{"compound": "tetragonal FeCuCa2O3S", "space_group": "P4/nmm", "system": "(1 0 0) surface plane, 3.7 Å thick", "method": "HISS", "largest spin moment on one atom [μB]": 3.933}
{"compound": "monoclinic Mo3S2Se3Te", "space_group": "Cm", "system": "sheet, 1 monolayer", "method": "HSE06+D3(BJ)", "calculated smallest direct gap [eV]": 1.931, "hole mass (harmonic mean over directions) [m_e]": 0.593}
{"compound": "orthorhombic Ag2GeS3", "space_group": "Imm2", "expt.": "Ag2GeS3 (Cmc21): volume = 22.06 Å³/atom (diffraction)", "method": "HSE", "volume [Å³ per atom]": 22.5}
{"compound": "monoclinic NiPdPt2Fe2", "space_group": "Cm", "system": "(0 1 0) surface plane, 3.8 Å thick", "method": "PBEsol+DMFT", "largest lasting moment of a d shell in the paramagnet [μB]": 2.935, "largest instantaneous moment of a d shell [μB]": 3.053}
{"compound": "monoclinic TiSrP2O8", "space_group": "C2/c", "system": "Si at the P position, 1-in-8 replacement", "method": "HSE", "lattice constant a [Å]": 16.61, "lattice constant b [Å]": 5.206, "lattice constant c [Å]": 8.265, "mean distance from the doped site to its 4 nearest neighbours [Å]": 1.624, "change in volume per atom [%]": 0.458}
{"compound": "monoclinic AlScY2N4", "space_group": "C2/m", "system": "(0 1 0) surface plane, 8.1 Å thick", "method": "r²SCAN", "ionization potential [eV]": 3.09}
{"compound": "monoclinic PdAg2F4", "space_group": "P21/c", "system": "(0 1 0) surface plane, 13.1 Å thick", "method": "GGA-PBEsol", "electron affinity [eV]": 4.84}
{"compound": "Hg2Zn3S4Se", "space_group": "I-4m2", "system": "neutral Zn-on-Hg antisite, 30-atom cell", "method": "HSE", "calculated widest gap near the Fermi level [eV]": 1.752, "calculated gap between filled and empty levels [eV]": 1.752}
{"compound": "ScRh2NiB", "space_group": "P4/mmm", "system": "neutral Sc vacancy, 30-atom cell", "method": "r²SCAN", "density of states within about 0.4 eV of the Fermi level [states/eV per atom]": 0.594}
{"compound": "monoclinic GaAlIn4As4Sb2", "space_group": "C2/m", "method": "PET-OMAD-S (machine-learned potential)", "volume [Å³ per atom]": 22.7}
{"compound": "BeCd3Te4", "space_group": "I-42m", "system": "(100) surface, 9.4 Å film", "method": "GGA-PBEsol", "electron affinity [eV]": 4.71}
{"compound": "GaIr2W", "system": "(110) film, approximately 10 Å thick", "method": "GGA-PBEsol", "work function [eV]": 4.83}
{"compound": "monoclinic RhCu2Se4", "space_group": "P2/m", "system": "neutral missing Se atom (next to 2 Cu and 2 Rh), 28-atom cell, μ_i = μ_i(pure element)", "method": "r²SCAN", "defect formation energy [eV]": 1.87}
{"compound": "monoclinic ZnBeS2", "space_group": "Cm", "method": "evGW0@r2SCAN", "calculated band gap [eV]": 4.26}
{"compound": "tetragonal Pd3La2Ca", "space_group": "P4/mmm", "system": "Y at the La position, 1-in-8 replacement", "method": "r²SCAN", "density of states within about 0.4 eV of the Fermi level [states/eV per atom]": 0.579}
{"compound": "RhCu2Al3", "space_group": "P-3m1", "system": "neutral N interstitial, 36-atom cell, from the pure elements", "method": "SCAN+rVV10", "remark": "doubtful: it includes the strain energy of another functional's geometry", "defect formation energy [eV]": 0.81}
{"compound": "Pb2CdSnSe4", "space_group": "R3m", "system": "(11-20) surface, 10.5 Å film", "method": "GGA-PBEsol", "calculated band gap [eV]": 0.48}
{"compound": "tetragonal GaCuHf4", "space_group": "P4/mcc", "system": "(1 0 1) surface plane, 4.0 Å thick", "method": "optB88-vdW", "calculated band gap [eV]": 0.00}
{"compound": "monoclinic Mo4S2Te3Se3", "space_group": "Pm", "method": "rev-vdW-DF2", "hole mass (harmonic mean over directions) [m_e]": 1.236}
{"compound": "CuSiF6", "space_group": "P-1", "system": "neutral F vacancy (site 1 of 3), 32-atom cell", "method": "r2SCAN+D4", "remark": "doubtful: the moment doesn't fit the electron count, so bands are partly filled on this k-mesh", "net spin moment of the cell [μB]": 1.754, "largest spin moment on one atom [μB]": 0.717}
{"compound": "orthorhombic Li8O2BrCl3", "space_group": "Amm2", "method": "PBEsol+D3", "mean electron mass [electron masses]": 0.47}
{"compound": "cubic Sn4Pt4Mn3Li", "space_group": "P-43m", "method": "r2SCAN+rVV10", "density of states within about 0.4 eV of the Fermi level [states/eV per atom]": 0.494, "spin polarisation near the Fermi level [%]": -14.76, "largest spin moment on one atom [μB]": 4.157, "energy of mixing from LiPtSn and MnPtSn in the F-43m structure [meV/atom]": 2.891}
{"compound": "Cr5B6", "space_group": "Cmmm", "system": "Ni substituting for Cr (site 2 of 3), 1 in 20", "method": "PBEsol+DMFT", "largest lasting moment of a d shell in the paramagnet [μB]": 0.326, "largest instantaneous moment of a d shell [μB]": 1.891}
{"compound": "MgHg2Te3", "space_group": "Cmc21", "system": "(100) surface, 20.6 Å film", "method": "HSE", "ionization potential [eV]": 5.71}
{"compound": "triclinic Cd5SSeTe3", "space_group": "P1", "system": "In at the Cd position (next to 1 S, 2 Se and 1 Te), 1-in-15 replacement", "method": "HSE", "calculated widest gap near the Fermi level [eV]": 0.821, "calculated gap between filled and empty levels [eV]": 0.000}
{"compound": "monoclinic CuAgO2", "space_group": "P21/c", "method": "GGA-PBEsol", "shortest distance between two atoms [Å]": 1.855}
{"compound": "2Ha-tantalum diselenide", "method": "SG4", "density of states within about 0.4 eV of the Fermi level [states/eV per atom]": 0.645}
{"compound": "monoclinic Sn2TaS6", "space_group": "C2/m", "system": "sheet, 2 ML", "method": "rVV10", "work function [eV]": 5.74}
{"compound": "Ag2SnSSe2", "space_group": "Cm", "system": "Mg substituting for Ag, 1 in 12", "method": "HSE", "calculated widest gap near the Fermi level [eV]": 0.710, "calculated gap between filled and empty levels [eV]": 0.000}
{"compound": "Ba3Si2As4", "space_group": "C2/c", "system": "(001) surface, 12.9 Å film", "method": "r2SCAN+D4", "remark": "doubtful: it includes the strain energy of another functional's geometry", "surface energy [J/m²]": 0.44}
{"compound": "monoclinic ZnAgNiLa2", "space_group": "P21/m", "system": "Li at the Ag position, 12.5% Li doping", "method": "r²SCAN", "lattice constant a [Å]": 7.331, "lattice constant b [Å]": 4.570, "lattice constant c [Å]": 7.623, "mean distance from the doped site to its 3 nearest neighbours [Å]": 2.702, "change in volume per atom [%]": 0.220}
{"compound": "monoclinic Ni7Ir3", "space_group": "C2/m", "system": "(1 1 0) surface plane, 10.4 Å thick", "method": "r²SCAN", "density of states within about 0.2 eV of the Fermi level [states/eV per atom]": 1.767}